Simulation summary

We ran SevenNet-l3i5+D3(BJ) (machine-learned potential) on BaCaLaNbO6 (Cm) and found that its volume per atom is 15.3 Å³/atom.

When BaSrSb₂O₄Cl₂ (No. 38) is calculated with PBEsol (remark: without LO-TO splitting), the ω_max(Γ) is 583 1/cm.

When Ni₂CuAl (No. 139) (+1% biaxial strain parallel to (001)) is calculated with rev-vdW-DF2, the average DOS within approximately ±0.2 eV of the Fermi level is 0.318 states/eV per atom, the average Fermi velocity is 6.951 10⁵ m/s, the strain energy is 0.925 meV per atom and the mean biaxial stress (tension positive) is 1.346 GPa.

We ran PET-OMat-S (machine-learned potential) on gadolinium orthoarsenate (No. 141) ([110]–[001] shear strain: +2.25%) and found that its strain energy is 1.153 meV per atom and its shear component of the stress tensor is 1.164 GPa.

We ran r2SCAN on V₅Si (No. 166) and found that its formation energy from the elements is -0.17 eV/atom.

We ran r2SCAN+rVV10 on NaCd2InBr6 (R3) and found that its formation energy from the elements is -1.26 eV/atom.

When MoRu₂Zn (No. 225) (10 GPa) is calculated with r2SCAN, the theoretical electronic band gap is 0.00 eV.

We ran PBEsol on KInS (Pnma) and found that its lowest zone-center optical phonon frequency (negative if imaginary) is -112.8 1/cm.

We ran r2SCAN+D3(BJ) on LuAgSSe (R-3m) (-3% biaxial strain in the (11-20) plane) and found that its volume per atom is 21.6 Å³/atom.

When Sc₃ZrSn₂ (No. 115) is calculated with PET-OMAD-S (machine-learned potential), the bulk modulus K is 73 GPa.

When Zr₂NbVN₄ (No. 156) is calculated with MS-B86bl, the formation energy from the elements is -1.20 eV/atom.

In the lab, Mg0.5Zn0.5O (alloy, P63mc) shows a band gap of 4.5 eV (film). When ordered Mg₀.₅Zn₀.₅O (No. 123) (uniaxially strained by -1.5% along [110]) is calculated with LDA, the theoretical smallest valence-to-conduction band gap at the same k-point is 3.255 eV.

When ScCdAlO₄ (No. 160) is calculated with PBEsol, the shear modulus (VRH average) is 35.78 GPa, the Young's modulus (Voigt–Reuss–Hill average) is 100.2 GPa, the second-order elastic constant C11 is 231.5 GPa, the second-order elastic constant C12 is 119.3 GPa and the second-order elastic constant C13 is 131.3 GPa.

We ran HSE06 on Zn6SeTe5 (R3) and found that its electron effective mass m* is 0.14 mₑ.

When TlGaO₂Cl₂ (No. 15) is calculated with LDA, the enthalpy of mixing ΔH_mix from the Pmmn end members TlOCl and GaOCl is 15.59 meV per atom and the Γ-point frequency of the computational cell's topmost phonon branch is 673.0 1/cm.

When ordered Zr₂.₅Ti₀.₅Sn (No. 139) is calculated with PET-OMat-S (machine-learned potential), the lowest zone-center optical phonon frequency (negative if imaginary) is 59.84 1/cm.

We ran r2SCAN on Cd₂Hg₂ZnTe₅ (No. 44) (remark: without LO-TO splitting) and found that its ω_max(Γ) is 172 1/cm.

We ran HSE06+D3(BJ) on ZrHf2SSe5 (P3m1) and found that its second-order elastic constant C13 is 11.77 GPa, its second-order elastic constant C33 is 58.89 GPa, its second-order elastic constant C44 is 18.34 GPa and its Poisson's ratio (Voigt–Reuss–Hill average) is 0.203.

When CoNiZn₂ (No. 123) is calculated with rSCAN, the average DOS within approximately ±0.2 eV of the Fermi level is 0.553 states/eV per atom and the average Fermi velocity is 3.393 10⁵ m/s.

When PdAl₂F₆ (No. 225) is calculated with DD-RSH-CAM, the theoretical electronic band gap is 2.68 eV.

Experiment gives MgCrO4 (Cmcm) a = 5.497, b = 8.368, c = 6.147 Å (diffraction, on the paper's own axes). We ran r2SCAN on magnesium chromate (No. 63) and found that its lattice constant a is 5.498 Å, its unit-cell parameter b is 8.318 Å, its c-axis length is 6.330 Å, its theoretical density is 3.219 g cm⁻³, its average nearest-neighbour interatomic distance is 1.720 Å and its average distance from Cr to its 4 nearest neighbors is 1.657 Å.

We ran HSE12+SOC on Ta₅Mo (No. 123) and found that its volume per atom is 17.6 Å³/atom.

When Rh₃PdPt₂O₆ (No. 12) is calculated with PBEsol+DMFT, the theoretical electronic band gap is 0.00 eV.

When Sc2IrAg (P4/mmm) is calculated with r2SCAN, the theoretical electronic band gap is 0.00 eV.

When Mo₃W₂Ru (No. 123) is calculated with optB88-vdW, the formation energy from the elements is 0.12 eV/atom.

When MgZnGe₂As₄ (No. 82) (lattice fixed to that of MgZnSi₂As₄) is calculated with r2SCAN, the average nearest-neighbour interatomic distance is 2.421 Å and the average of the 4 shortest interatomic distances from the Ge site is 2.405 Å.

When SiS2 (Pnnm) is calculated with r2SCAN, the theoretical smallest valence-to-conduction band gap at the same k-point is 1.403 eV.

We ran r2SCAN+D3(BJ) on Bi2Te3-type In2Te3 (R-3m) (+4.5% uniaxial strain along [11-20]) and found that its lowest zone-center optical phonon frequency (negative if imaginary) is -49.63 1/cm.

When CSbO3 (R-3m) is calculated with rVV10, the volume per atom is 13.3 Å³/atom.

We ran SCAN+rVV10 on BAl3Sb4 (R3m) and found that its volume per atom is 26.5 Å³/atom.

When Rb₄ZnP₂ (No. 166) is calculated with r2SCAN, the theoretical density is 2.896 g cm⁻³, the average nearest-neighbour interatomic distance is 2.919 Å, the lattice constant a is 5.895 Å, the c-axis length is 26.82 Å and the average of the 2 shortest interatomic distances from the Zn site is 2.198 Å.

When ScSbO4 (Cmmm) (+1.6% uniaxial strain along [010], other dimensions held) is calculated with WC, the theoretical smallest valence-to-conduction band gap at the same k-point is 1.373 eV.